Simulation summary

HfZrCO in P4/mmm (on the lattice of HfZrCN) was studied in DFT (PBEsol), where its basal-plane ρ_e-ph at 300 K equals 21.26 μΩ-cm, its phonon-limited electrical resistivity ρ_c at 300 K equals 19.41 μΩ-cm, its λ_e-ph equals 0.829 and its mean free path of electrons at 300 K equals 4.688 nm.

HfZrTiN3 in I4mm was studied in DFT (PBEsol), where its basal-plane ρ_e-ph at 300 K equals 20.09 μΩ-cm, its phonon-limited electrical resistivity ρ_c at 300 K equals 41.04 μΩ-cm, its λ_e-ph equals 0.845 and its mean free path of electrons at 300 K equals 3.820 nm.

AuIn2 in Fm-3m ((001) plane strained biaxially by -1%) was studied in DFT (PBEsol), where its basal-plane ρ_e-ph at 300 K equals 7.570 μΩ-cm, its phonon-limited electrical resistivity ρ_c at 300 K equals 7.184 μΩ-cm, its λ_e-ph equals 0.379 and its mean free path of electrons at 300 K equals 15.91 nm. Measurements on unstrained AuIn2 (Fm-3m) find a resistivity of 6.3 μΩ cm (273 K) and a resistivity of 8 μΩ cm (295 K, quoted from Jan et al.).

Within DFT (r2SCAN), rock-salt yttrium monosulfide ((001) plane strained biaxially by -1.6%) is found to have a basal-plane ρ_e-ph at 300 K of 20.13 μΩ-cm, a phonon-limited electrical resistivity ρ_c at 300 K of 24.91 μΩ-cm, a λ_e-ph of 0.678 and a mean free path of electrons at 300 K of 4.674 nm.

TiP in P63/mmc was studied in DFT (PBEsol), where its basal-plane ρ_e-ph at 300 K equals 21.82 μΩ-cm, its phonon-limited electrical resistivity ρ_c at 300 K equals 27.18 μΩ-cm, its λ_e-ph equals 0.164 and its mean free path of electrons at 300 K equals 10.37 nm.

Within DFT (r2SCAN), NbAl in I4_1/amd is found to have a basal-plane ρ_e-ph at 300 K of 31.64 μΩ-cm, a phonon-limited electrical resistivity ρ_c at 300 K of 14.49 μΩ-cm, a λ_e-ph of 0.398 and a mean free path of electrons at 300 K of 6.028 nm.

TiTaMo2 in P4mm was studied in DFT (r2SCAN), where its basal-plane ρ_e-ph at 300 K equals 15.95 μΩ-cm, its phonon-limited electrical resistivity ρ_c at 300 K equals 26.82 μΩ-cm, its λ_e-ph equals 0.659 and its mean free path of electrons at 300 K equals 4.254 nm.

epsilon-zirconium dihydride in I4/mmm was studied in DFT (PBEsol), where its basal-plane ρ_e-ph at 300 K equals 13.00 μΩ-cm, its phonon-limited electrical resistivity ρ_c at 300 K equals 12.37 μΩ-cm, its λ_e-ph equals 0.186 and its mean free path of electrons at 300 K equals 16.32 nm.

Within DFT (PBEsol), HfMoCO in P3m1 (fixed HfMoCN cell) is found to have a basal-plane ρ_e-ph at 300 K of 42.22 μΩ-cm, a phonon-limited electrical resistivity ρ_c at 300 K of 386.7 μΩ-cm, a λ_e-ph of 0.424 and a mean free path of electrons at 300 K of 3.854 nm.

Within DFT (r2SCAN), hexagonal WC in P-6m2 (-2.4% uniaxial strain along [0001]) is found to have a basal-plane ρ_e-ph at 300 K of 10.13 μΩ-cm, a phonon-limited electrical resistivity ρ_c at 300 K of 15.39 μΩ-cm, a λ_e-ph of 0.159 and a mean free path of electrons at 300 K of 24.30 nm. In the lab, unstrained WC (P-6m2) shows a resistivity of 19.2 μΩ cm (printed as conductivity). In the lab, unstrained WC (WC type, P-6m2) shows a resistivity of 19.2 μΩ cm.

Pt2Al3 in P-3m1 ((0001) plane strained biaxially by -3%) was studied in DFT (PBEsol), where its basal-plane ρ_e-ph at 300 K equals 5.143 μΩ-cm, its phonon-limited electrical resistivity ρ_c at 300 K equals 8.864 μΩ-cm, its λ_e-ph equals 0.165 and its mean free path of electrons at 300 K equals 30.93 nm.

Within DFT (PBEsol), HfMoN2 in P-6m2 (remark: doubtful) is found to have a basal-plane ρ_e-ph at 300 K of 123.3 μΩ-cm, a phonon-limited electrical resistivity ρ_c at 300 K of 155.1 μΩ-cm, a λ_e-ph of 2.108 and a mean free path of electrons at 300 K of 0.931 nm.

ordered Ti0.75Zr0.25N in P-6m2 was studied in DFT (PBEsol), where its basal-plane ρ_e-ph at 300 K equals 33.30 μΩ-cm, its phonon-limited electrical resistivity ρ_c at 300 K equals 11.32 μΩ-cm, its λ_e-ph equals 0.367 and its mean free path of electrons at 300 K equals 7.519 nm.

Within DFT (r2SCAN), rock-salt titanium carbide in Fm-3m ((001) plane strained biaxially by +1.2%) is found to have a basal-plane ρ_e-ph at 300 K of 13.29 μΩ-cm, a phonon-limited electrical resistivity ρ_c at 300 K of 12.21 μΩ-cm, a λ_e-ph of 0.216 and a mean free path of electrons at 300 K of 21.09 nm. As measured, unstrained TiC (Fm-3m) has a resistivity of 68.2 μΩ cm. As measured, unstrained TiC (cubic, Fm-3m) has a resistivity of 52.5 μΩ cm.

D022 hafnium trialuminide in I4/mmm was studied in DFT (PBEsol), where its basal-plane ρ_e-ph at 300 K equals 9.639 μΩ-cm, its phonon-limited electrical resistivity ρ_c at 300 K equals 10.32 μΩ-cm, its λ_e-ph equals 0.203 and its mean free path of electrons at 300 K equals 16.29 nm.

platinum (biaxially strained by +3% in the (001) plane, cell otherwise fixed) was studied in DFT (PBEsol), where its basal-plane ρ_e-ph at 300 K equals 11.98 μΩ-cm, its phonon-limited electrical resistivity ρ_c at 300 K equals 12.25 μΩ-cm, its λ_e-ph equals 0.717 and its mean free path of electrons at 300 K equals 4.249 nm. In experiments on unstrained Pt (Fm-3m), the resistivity is 10.5 μΩ cm (bulk) and the electron–phonon coupling constant is 0.6 (empirical, from tunnelling, Tc and specific heat). In experiments on unstrained Pt (face-centered cubic, Fm-3m), the resistivity is 10.6 μΩ cm.

Within DFT (PBEsol), D022 tantalum trialuminide in I4/mmm (remark: doubtful) is found to have a basal-plane ρ_e-ph at 300 K of 24.33 μΩ-cm, a phonon-limited electrical resistivity ρ_c at 300 K of 22.45 μΩ-cm, a λ_e-ph of 0.121 and a mean free path of electrons at 300 K of 30.07 nm. Measurements on TaAl3 (I4/mmm) find a resistivity of 141.9 μΩ cm.

Within DFT (PBEsol), IrRhAl2 in P4/mmm (superlattice period 1 + 1) is found to have a basal-plane ρ_e-ph at 300 K of 5.484 μΩ-cm, a phonon-limited electrical resistivity ρ_c at 300 K of 5.802 μΩ-cm, a λ_e-ph of 0.156 and a mean free path of electrons at 300 K of 57.12 nm.

Within DFT (PBEsol), AlB2-type titanium diboride (remark: doubtful) is found to have a basal-plane ρ_e-ph at 300 K of 6.018 μΩ-cm and a phonon-limited electrical resistivity ρ_c at 300 K of 7.554 μΩ-cm. Experiment gives it a resistivity of 9 μΩ cm (C32 hexagonal) and a resistivity of 6.5 μΩ cm (single crystal, along c, 293 K).

Within DFT (PBEsol), CaCu2Si2 in I4/mmm is found to have a basal-plane ρ_e-ph at 300 K of 9.629 μΩ-cm, a phonon-limited electrical resistivity ρ_c at 300 K of 6.701 μΩ-cm, a λ_e-ph of 0.261 and a mean free path of electrons at 300 K of 14.87 nm.

Ni3Y2S2 in R-3m (fixed Ni3In2S2 cell) was studied in DFT (PBEsol), where its basal-plane ρ_e-ph at 300 K equals 27.02 μΩ-cm, its phonon-limited electrical resistivity ρ_c at 300 K equals 44.62 μΩ-cm, its λ_e-ph equals 0.221 and its mean free path of electrons at 300 K equals 8.829 nm.

TiRhAl2 in P3m1 (fixed TiAgAl2 cell) was studied in DFT (r2SCAN) (remark: doubtful), where its basal-plane ρ_e-ph at 300 K equals 114.6 μΩ-cm, its phonon-limited electrical resistivity ρ_c at 300 K equals 302.5 μΩ-cm, its λ_e-ph equals 2.013 and its mean free path of electrons at 300 K equals 0.939 nm.

Within DFT (r2SCAN), diniobium carbide in P-3m1 is found to have a basal-plane ρ_e-ph at 300 K of 24.59 μΩ-cm, a phonon-limited electrical resistivity ρ_c at 300 K of 20.47 μΩ-cm, a λ_e-ph of 0.207 and a mean free path of electrons at 300 K of 12.98 nm. When Nb2C (hcp, P63/mmc) is measured, the resistivity is 65 μΩ cm (298 K).

Ag in Fm-3m (+1.5% biaxial strain in the (001) plane, other dimensions held) was studied in DFT (PBEsol), where its basal-plane ρ_e-ph at 300 K equals 1.844 μΩ-cm, its phonon-limited electrical resistivity ρ_c at 300 K equals 1.841 μΩ-cm, its λ_e-ph equals 0.135 and its mean free path of electrons at 300 K equals 47.55 nm. When unstrained Ag (Fm-3m) is measured, the electron–phonon coupling constant is 0.13 (recommended thermodynamic lambda). When unstrained Ag (cubic, Fm-3m) is measured, the resistivity is 1.59 μΩ cm (293 K). When unstrained Ag (fcc, Fm-3m) is measured, the resistivity is 1.6 μΩ cm (293 K).

Within DFT (PBEsol), D022 titanium trialuminide is found to have a basal-plane ρ_e-ph at 300 K of 9.679 μΩ-cm and a mean free path of electrons at 300 K of 15.40 nm. Experiment gives TiAl3 (I4/mmm) a resistivity of 20 μΩ cm (film, approximate value).

W in Im-3m (-2% biaxial strain in the (001) plane) was studied in DFT (r2SCAN), where its basal-plane ρ_e-ph at 300 K equals 4.776 μΩ-cm, its phonon-limited electrical resistivity ρ_c at 300 K equals 5.068 μΩ-cm, its λ_e-ph equals 0.276 and its mean free path of electrons at 300 K equals 18.96 nm. Experimentally, unstrained W (Im-3m) has an electron–phonon coupling constant of 0.28 (empirical, from tunnelling, Tc and specific heat). Experimentally, unstrained W (bcc, Im-3m) has a resistivity of 5.3 μΩ cm (273 K) and a resistivity of 5.6 μΩ cm.

Within DFT (PBEsol), copper ((001) plane strained biaxially by -2.25%) is found to have a basal-plane ρ_e-ph at 300 K of 1.614 μΩ-cm, a phonon-limited electrical resistivity ρ_c at 300 K of 1.600 μΩ-cm, a λ_e-ph of 0.116 and a mean free path of electrons at 300 K of 41.43 nm. When unstrained Cu (Fm-3m) is measured, the resistivity is 1.75 μΩ cm (not hard-drawn) and the electron–phonon coupling constant is 0.08 (femtosecond pump-probe reflectivity). When unstrained Cu (fcc, Fm-3m) is measured, the resistivity is 1.67 μΩ cm (293 K).

Within DFT (PBEsol), cobalt(II) telluride in P6_3/mmc is found to have a basal-plane ρ_e-ph at 300 K of 17.37 μΩ-cm, a phonon-limited electrical resistivity ρ_c at 300 K of 20.47 μΩ-cm, a λ_e-ph of 0.354 and a mean free path of electrons at 300 K of 5.972 nm.

Within DFT (r2SCAN), γ-molybdenum monocarbide in P-6m2 is found to have a basal-plane ρ_e-ph at 300 K of 7.832 μΩ-cm, a phonon-limited electrical resistivity ρ_c at 300 K of 10.14 μΩ-cm, a λ_e-ph of 0.182 and a mean free path of electrons at 300 K of 22.61 nm. In experiments on MoC (fcc, Fm-3m), the resistivity is 49 μΩ cm. In experiments on MoC (hexagonal), the resistivity is 50 μΩ cm. In experiments on MoC (phase not stated), the electron–phonon coupling constant is 0.67.

bcc tantalum ((001) plane strained biaxially by +3%) was studied in DFT (r2SCAN), where its basal-plane ρ_e-ph at 300 K equals 18.64 μΩ-cm, its phonon-limited electrical resistivity ρ_c at 300 K equals 16.10 μΩ-cm, its λ_e-ph equals 1.155 and its mean free path of electrons at 300 K equals 2.919 nm. Experimentally, unstrained Ta (Im-3m) has a resistivity of 13.5 μΩ cm (298 K), a resistivity of 13.4 μΩ cm (293 K) and an electron–phonon coupling constant of 0.73 (tunnelling).

Within DFT (PBEsol), Hf2Pd in I4/mmm (fixed Hf2Au cell) is found to have a basal-plane ρ_e-ph at 300 K of 31.17 μΩ-cm, a phonon-limited electrical resistivity ρ_c at 300 K of 31.36 μΩ-cm, a λ_e-ph of 0.563 and a mean free path of electrons at 300 K of 4.961 nm.

Ti2CSn MAX phase was studied in DFT (PBEsol), where its basal-plane ρ_e-ph at 300 K equals 10.94 μΩ-cm, its phonon-limited electrical resistivity ρ_c at 300 K equals 24.14 μΩ-cm, its λ_e-ph equals 0.245 and its mean free path of electrons at 300 K equals 10.64 nm.